Calculated properties

Crystal; Space group; measured; Method; V/N [Å³ per atom]
B2 LuMg; Pm-3m; volume = 25.89 Å³/atom (diffraction); r2SCAN meta-GGA; 26